Crystal & Symmetry & Case & Functional & Remark & Valence band maximum below the vacuum level [eV] & experiment \\
\hline
chalcopyrite InCuSe$_{2}$ & - & (110) surface, film thickness 8.2 Å & DFT (LDA) & - & 5.28 & InCuSe2 (I-42d): ionisation energy = 5.65 eV (single crystal, (011) face, photoelectron spectroscopy) \\
PdTiSi$_{2}$ & #26 & (010) surface, film thickness 4.8 Å & WC & - & 4.64 & - \\
InGa2Al2Sb5 & Imm2 & (100) surface, 8.9 Å film & DFT-PBE & - & 4.69 & - \\
karrooite (Ti$_{2}$MgO$_{5}$) & - & (001) surface, film thickness 5.0 Å & DFT-PBEsol & - & 5.99 & - \\
Lu$_{2}$O$_{3}$ & #164 & (0001) surface, film thickness 5.6 Å & DFT-PBEsol & - & 6.71 & - \\
t-HfO$_{2}$ & - & (100) surface, film thickness 9.0 Å & DFT-r2SCAN & - & 5.26 & - \\
zinc-blende ZnSe & F-43m & (110) surface, 16.2 Å film & DFT-PBE & - & 5.68 & ionisation energy = 6.82 eV ((110) face, photothreshold) \\
ZrS$_{2}$ & #14 & (001) surface, film thickness 12.4 Å & DFT-r2SCAN & - & 5.64 & ZrS2 (P-3m1): ionisation energy = 6.9 eV (single crystal, (001) face, photoemission threshold) \\
Ti$_{2}$LaKO$_{6}$ & #121 & (100) surface, film thickness 10.9 Å & DFT-PBE & - & 6.13 & - \\
MgZnF4 & P-421m & (100) surface, 9.5 Å film & DFT-HSE06 & - & 10.62 & - \\
ferroelectric orthorhombic ZrO$_{2}$ & - & (100) surface, film thickness 13.3 Å & DFT-PBEsol & - & 7.25 & - \\
AlFeLa$_{2}$O$_{6}$ & #148 & (11$\bar{2}$0) surface, film thickness 11.1 Å & HSEsol & not the ground state & 6.68 & - \\
Mg$_{3}$STe$_{2}$ & #156 & (11$\bar{2}$0) surface, film thickness 6.5 Å & DFT-r2SCAN & - & 5.89 & - \\
orthorhombic tridymite (SiO$_{2}$) & #20 & (110) surface, film thickness 4.4 Å & DFT-PBEsol & - & 8.39 & SiO2 (amorphous): ionisation energy = 9.4 eV \\
AgCsCl$_{2}$ & #63 & (001) surface, film thickness 5.8 Å & HSE06@PBE & - & 6.64 & - \\
Zn3SSeTe & Cm & (010) surface, 8.2 Å film & PBE+D3(BJ) & - & 5.64 & - \\
beta-ZnP$_{2}$ & #14 & (001) surface, film thickness 7.4 Å & DFT-PBE & - & 4.89 & - \\
Pb$_{6}$S$_{5}$Se & #164 & (10$\bar{1}$0) surface, film thickness 3.7 Å & HSE06@PBE & - & 4.99 & - \\
Ti$_{3}$ZrN$_{4}$Cl$_{4}$ & #35 & two-dimensional crystal, 2L & DFT (LDA) & doubtful & 6.77 & - \\
ordered Hf$_{0.5}$Zr$_{0.5}$S$_{2}$ & #119 & (100) surface, film thickness 7.6 Å & SCAN & - & 5.99 & - \\
Cd$_{2}$BaCTe & #156 & (11$\bar{2}$0) surface, film thickness 6.6 Å & DFT-PBEsol & - & 4.21 & - \\
TaNO & #12 & (001) surface, film thickness 12.8 Å & DFT-r2SCAN & - & 6.26 & - \\
berndtite (SnS$_{2}$) & #164 & two-dimensional crystal, 3L & PBE+D3(BJ) & - & 6.66 & SnS2 (P-3m1): ionisation energy = 6.44 eV (single crystal, 300 K, slight surface contamination, possible band bending, XPS) \\
layered hexagonal AlN & #194 & (11$\bar{2}$0) surface, film thickness 9.9 Å & HSE06@PBE & - & 5.51 & AlN (P63mc): ionisation energy = 9.5 eV (air-exposed epitaxial film, unchanged after sputter and anneal, synchrotron ARUPS) \\
Cd2ZnS2Se & P3m1 & (11-20) surface, 8.3 Å film & DFT (LDA) & - & 5.99 & - \\
ordered Sn$_{0.5}$Ge$_{0.5}$O$_{2}$ & #14 & (001) surface, film thickness 10.3 Å & DFT-PBE & - & 7.21 & - \\
BiSb$_{3}$Te$_{6}$ & #8 & two-dimensional crystal, 2L & PBE+D3(BJ) & - & 4.36 & - \\
Sb2Se3 & Pnma & sheet, 3 layers & HSE03 & - & 5.25 & Sb2Se3 (orthorhombic, Pbnm setting, Pnma): ionisation energy = 5.13 eV ((100) face, XPS valence band edge and secondary electron cut-off) \\
ordered Mg$_{0.4}$Zn$_{0.6}$Te & #160 & (010) surface, film thickness 8.7 Å & HSE06+D3(BJ)-ATM & - & 6.04 & - \\
CsCl-type RbBr & #221 & (110) surface, film thickness 14.4 Å & PBE+D3 & - & 5.27 & - \\
Si3C2Ge & Imm2 & (100) surface, 6.4 Å film & DFT-PBEsol & - & 5.15 & - \\
VTaO$_{5}$ & #11 & (010) surface, film thickness 5.6 Å & DFT-PBE & doubtful: the cells may differ in a second way, such as a distortion that only some of them made, so their differences needn't come from the stated change & 6.92 & - \\